Calculated properties

Q: What does PBEsol give for Ru2AgNi3 in Pm?
A: The lattice parameter along the a axis is 2.552 Å, the length of lattice vector b is 4.259 Å, the cell parameter along the c axis is 7.065 Å, the mass density is 10.69 g/cm3, the nearest-neighbor distance averaged over all atoms is 2.507 Å and the average distance between Ni and its 12 nearest neighbours is 2.595 Å.

Q: What does r2SCAN give for In$_6$NAs$_5$ in Cm, no. 8?
A: The lattice parameter along the a axis is 7.223 Å, the length of lattice vector b is 12.57 Å and the cell parameter along the c axis is 7.224 Å.

Task: estimate the rVV10 result for Al2B5N7 in Cm.
Answer: lattice parameter along the a axis 4.455 Å, length of lattice vector b 18.47 Å and cell parameter along the c axis 3.200 Å

Q: What does r2SCAN give for In replacing Zn ($\mathrm{In_{Zn}}$) (next to 4 Se) in HgZn$_2$Se$_2$Te in P3m1, no. 156 (1 in 8)?
A: The lattice parameter along the a axis is 4.287 Å, the cell parameter along the c axis is 10.45 Å, the average distance from the impurity site to the 4 nearest atoms is 2.706 Å and the relative variation of the volume per atom is 3.441 %.

Task: estimate the r2SCAN result for O replacing C ($\mathrm{O_{C}}$) (next to 3 Hf and 3 Zr) in hafnium zirconium carbide (Hf$_2$Zr$_2$C$_3$) in P$\bar{1}$, no. 2 (1 in 12).
Answer: lattice parameter along the a axis 3.306 Å, length of lattice vector b 5.696 Å, cell parameter along the c axis 5.714 Å, average distance from the impurity site to the 6 nearest atoms 2.340 Å and relative variation of the volume per atom -0.699 %

Q: What does r2SCAN give for intermetallic V$_7$W$_2$Mo$_2$ in C2/m, no. 12?
A: The lattice parameter along the a axis is 12.68 Å, the length of lattice vector b is 4.279 Å, the cell parameter along the c axis is 6.647 Å, the mass density is 9.801 g/cm3, the nearest-neighbor distance averaged over all atoms is 2.597 Å and the lattice angle β of the conventional cell is 120.6 degrees.

Q: What does r2SCAN give for Sn replacing Ge ($\mathrm{Sn_{Ge}}$) in beta-molybdenum digermanide (1 in 18)?
A: The lattice parameter along the a axis is 3.335 Å, the cell parameter along the c axis is 8.252 Å, the average distance from the impurity site to the 10 nearest atoms is 2.784 Å and the relative variation of the volume per atom is 1.732 %.

Q: What does r2SCAN give for intermetallic FePdNi in P$\bar{6}$m2, no. 187?
A: The lattice parameter along the a axis is 4.115 Å, the cell parameter along the c axis is 2.595 Å, the mass density is 9.641 g/cm3, the nearest-neighbor distance averaged over all atoms is 2.449 Å and the average distance between Fe and its 11 nearest neighbours is 2.596 Å.

Task: estimate the r2SCAN result for intermetallic CuAl$_4$ in I4/mmm, no. 139.
Answer: lattice parameter along the a axis 2.812 Å and cell parameter along the c axis 18.69 Å

Task: estimate the r2SCAN+rVV10 result for niobium molybdenum rhenium selenide (Nb$_2$MoReSe$_8$) in Pmm2, no. 25.
Answer: lattice parameter along the a axis 3.421 Å, length of lattice vector b 12.55 Å and cell parameter along the c axis 5.865 Å

Task: estimate the r2SCAN result for Y replacing Sc ($\mathrm{Y_{Sc}}$) (site 1 of 2) in scandium(III) selenide (Sc$_2$Se$_3$) in C2/c, no. 15 (1 in 12).
Answer: lattice parameter along the a axis 6.815 Å, length of lattice vector b 11.51 Å, cell parameter along the c axis 6.674 Å, average distance from the impurity site to the 6 nearest atoms 2.809 Å and relative variation of the volume per atom 1.754 %

Task: estimate the r2SCAN+D3(BJ) result for N replacing O ($\mathrm{N_{O}}$) (site 2 of 2) in calcium tin oxide (CaSn$_2$O$_3$) in Pnma, no. 62 (4.17% N).
Answer: lattice parameter along the a axis 5.747 Å, length of lattice vector b 13.92 Å, cell parameter along the c axis 5.406 Å, average distance from the impurity site to the 4 nearest atoms 2.244 Å and relative variation of the volume per atom 0.414 %

Q: What does PBEsol give for CdZn5S2Se4 in P1?
A: The lattice parameter along the a axis is 3.975 Å, the length of lattice vector b is 6.892 Å and the cell parameter along the c axis is 10.52 Å.

Task: estimate the r2SCAN result for TaPt2Ni in Pmmn.
Answer: lattice parameter along the a axis 4.441 Å, length of lattice vector b 5.430 Å and cell parameter along the c axis 4.802 Å

Q: What does r2SCAN+rVV10 give for Pb substituting for Te (next to 3 As) in Ge2As2Te5 in P-3m1 (20% Pb)?
A: The lattice parameter along the a axis is 4.117 Å, the average distance from the impurity site to the 3 nearest atoms is 2.749 Å and the relative variation of the volume per atom is -0.880 %.

In experiments on Ba2Ag2CoO2Se2 (I4/mmm), a = 4.215 Å (298 K, time-of-flight powder neutron diffraction).
Q: What does r2SCAN give for Ba$_2$Ag$_2$CoO$_2$Se$_2$ in I4/mmm, no. 139?
A: The lattice parameter along the a axis is 4.177 Å, the cell parameter along the c axis is 20.80 Å, the mass density is 6.768 g/cm3, the nearest-neighbor distance averaged over all atoms is 2.538 Å and the average distance between Co and its 4 nearest neighbours is 2.088 Å.

Task: estimate the r2SCAN result for Ga replacing Ge ($\mathrm{Ga_{Ge}}$) in dinickel germanide (Ni$_2$Ge) in P6$_3$/mmc, no. 194 (1 in 12).
Answer: lattice parameter along the a axis 3.982 Å, cell parameter along the c axis 5.025 Å, average distance from the impurity site to the 11 nearest atoms 2.525 Å and relative variation of the volume per atom -0.055 %

Task: estimate the r2SCAN result for Zr2Sn in Pnma.
Answer: lattice parameter along the a axis 6.001 Å, length of lattice vector b 4.842 Å and cell parameter along the c axis 9.224 Å

Q: What does r2SCAN give for W replacing Ta ($\mathrm{W_{Ta}}$) (next to 6 Nb and 2 Ta) in ordered Ta$_{0.1875}$Nb$_{0.8125}$ in Amm2, no. 38 (1 in 6)?
A: The lattice parameter along the a axis is 6.596 Å, the length of lattice vector b is 9.331 Å, the cell parameter along the c axis is 9.327 Å, the average distance from the impurity site to the 8 nearest atoms is 2.811 Å and the relative variation of the volume per atom is -0.487 %.

Task: estimate the r2SCAN result for intermetallic AuCu$_3$ in I4/mmm, no. 139.
Answer: lattice parameter along the a axis 3.742 Å and cell parameter along the c axis 7.449 Å

Task: estimate the HSE06 result for P replacing Se ($\mathrm{P_{Se}}$) in Ag$_3$TeSe$_3$Br in R3m, no. 160 (1 in 12).
Answer: lattice parameter along the a axis 8.173 Å, cell parameter along the c axis 11.96 Å, average distance from the impurity site to the 4 nearest atoms 2.466 Å and relative variation of the volume per atom -1.327 %

Q: What does r2SCAN give for H replacing N ($\mathrm{H_{N}}$) (site 4 of 4) in hafnium titanium nitride (Hf$_3$Ti$_4$N$_7$) in R$\bar{3}$m, no. 166 (14.3% H)?
A: The lattice parameter along the a axis is 3.077 Å, the cell parameter along the c axis is 53.05 Å, the average distance from the impurity site to the 6 nearest atoms is 2.238 Å and the relative variation of the volume per atom is -0.788 %.

Q: What does r2SCAN give for S replacing I ($\mathrm{S_{I}}$) in BaTeI in C2/m, no. 12 (1 in 10)?
A: The lattice parameter along the a axis is 8.235 Å, the length of lattice vector b is 16.42 Å, the cell parameter along the c axis is 4.854 Å, the average distance from the impurity site to the 4 nearest atoms is 3.046 Å and the relative variation of the volume per atom is -1.271 %.

Q: What does r2SCAN give for Bi replacing Te ($\mathrm{Bi_{Te}}$) in InSbTe$_2$ in R$\bar{3}$m, no. 166 (12.5% Bi)?
A: The lattice parameter along the a axis is 4.455 Å, the cell parameter along the c axis is 22.18 Å, the average distance from the impurity site to the 6 nearest atoms is 3.166 Å and the relative variation of the volume per atom is -1.008 %.